GGA-PBEsol run on HfSnO4, two-dimensional crystal finished: electron affinity = 5.32 eV
PET-OMat-S (machine-learned potential) run on ordered Sn0.0625Si0.4375Ge0.5 (Pm, No. 6), (100)-plane biaxial strain: +1% finished: energy relative to the unstrained cell = 1.842 meV/atom, mean in-plane stress, positive in tension = 1.322 GPa
GGA-PBE run on YAl4BN6 (P3m1, No. 156), 3 GPa (remark: doubtful) finished: hole mass (harmonic mean over directions) = 1.050 m_e
PBE+D3(BJ) run on CuBiSCl2 (Cmcm, No. 63), under uniaxial strain of +2% in the [100] direction (remark: doubtful) finished: hole mass (harmonic mean over directions) = 1.154 m_e
MACE-MPA-0 (machine-learned potential) run on wurtzite InSb finished: elastic constant C44 = 16.79 GPa, Poisson's ratio (Hill average) = 0.304, Vickers hardness (empirical estimate) = 2.698 GPa, longitudinal speed of sound in a polycrystal = 3.413 km/s, transverse speed of sound in a polycrystal = 1.812 km/s, elastic Debye temperature = 182.4 K [experiment: InSb (F-43m): Poisson's ratio 0.298 (isotropic average of measured elastic constants), longitudinal speed of sound 3.7 km/s, transverse speed of sound 1.91 km/s (293 K); InSb (zincblende, F-43m): Knoop hardness 223 kgf/mm² (300 K), Debye temperature 203 K (300 K)]
GGA-PBE run on ordered Mo0.5W0.5O3 (P4mm, No. 99), (001)-plane biaxial strain: -1.6% finished: lowest optical phonon at the zone centre (negative if imaginary) = -383.2 cm⁻¹
bond-order (force field) run on Cd3SeTe2 (Imm2, No. 44), +2.25% (001) biaxial strain, out-of-plane dimension fixed finished: energy relative to the unstrained cell = 8.716 meV/atom, mean in-plane stress, positive in tension = 1.876 GPa
GGA-PBEsol run on WTeO6 (Pmm2, No. 25) (remark: doubtful) finished: density of states within about 0.2 eV of the Fermi level = 0.087 states/eV per atom
PW91 run on CuPt-ordered In0.5Ga0.5P (R3m, No. 160), under uniaxial strain of +1.5% in the [0001] direction finished: mean electron mass = 0.05 electron masses [experiment: In0.5Ga0.5P (partially ordered, R3m): electron mass 0.08 m_e (film, from linear shift of interface free-electron to acceptor line in GaAs/In0.5Ga0.5P heterostructure, magneto-photoluminescence)]
GGA-PBEsol run on Fe4Co2PtNi (Amm2, No. 38), under uniaxial strain of -2.4% in the [100] direction finished: longest distance from Co to its first shell of neighbours = 2.887 Å, mean transverse strain = 0.820 %
PBE+D3 run on Mg2Zn2SeTe3 (Pm, No. 6), (001)-plane biaxial strain: +2% finished: hole mass (harmonic mean over directions) = 0.337 m_e
GGA-PBEsol run on Ta3CN2 (Cm) finished: energy of formation = -1.02 eV per atom
HSE03 run on LaPbAlZrO6 (F-43m, No. 216) finished: calculated smallest direct gap = 4.519 eV
PET-MAD-S 1.6 (machine-learned potential) run on Zr4CN3 (Pm-3m, No. 221), -4.5% (001) biaxial strain, out-of-plane dimension fixed finished: energy relative to the unstrained cell = 103.9 meV/atom, mean in-plane stress, positive in tension = -34.18 GPa
GGA-PBEsol run on ZrTiSiGe (Pm) finished: density of states within about 0.2 eV of the Fermi level = 0.282 states/eV per atom
PBE+D4 run on Li2MgSb2O7 (I4/mmm, No. 139), 6 GPa finished: calculated smallest direct gap = 1.783 eV